Q: What does r2SCAN give for Ti5InC4 (R-3m)?
A: The net moment is 0.00 μB per atom.

Task: estimate the r2SCAN result for Al3Os9Y4La2 (R-3m).
Answer: largest atomic moment 0.57 μB, magnetisation 0.15 T, size of the spin polarisation at Fermi level 30 % and lead of parallel spins over the best other order 3 meV per magnetic atom

Q: What does r2SCAN give for IrCuBa2O6 (I4/mmm)?
A: The density is 7.84 g/cm³, the energy above competing phases is 12 meV/atom, the cohesive energy is 5.01 eV/atom and the states at Fermi level is 0.12 per eV per atom.

Task: estimate the HSE06 result for VKCl3 (P63/mmc).
Answer: theoretical least direct gap 4.39 eV

Task: estimate the PBE result for LaAu (Pnma).
Answer: energy of formation -0.83 eV per atom

Task: estimate the PBE result for Ag3CsSe2 (C2/m).
Answer: density 6.26 g/cm³, energy above competing phases 42 meV/atom and cohesive energy 2.70 eV/atom

Task: estimate the r²SCAN+rVV10 result for OsC2O2I3 (Cm).
Answer: net moment 0.00 μB per atom

Task: estimate the PBE result for lithium orthotellurate (R-3) (no spin).
Answer: volume 10.6 Å³ per atom
Experimentally, Li6TeO6 (R-3) has a volume of 9.70 Å³/atom (diffraction).

Task: estimate the r²SCAN+U result for V2Fe2PbO8F2 (C2/m).
Answer: theoretical least direct gap 2.26 eV

Q: What does r²SCAN+U give for Fe3Li5Si2O10 (P-1)?
A: The largest atomic moment is 3.88 μB, the magnetisation is 0.00 T and the lead of parallel spins over the best other order is -58.7 meV per magnetic atom.

Q: What does PBE give for VAg2KS4 (I-42m)?
A: The density is 3.69 g/cm³, the energy above competing phases is 36 meV/atom and the cohesive energy is 3.60 eV/atom.

Q: What does PBEsol give for A15 V3Ga (Pm-3n)?
A: The volume is 13.2 Å³ per atom.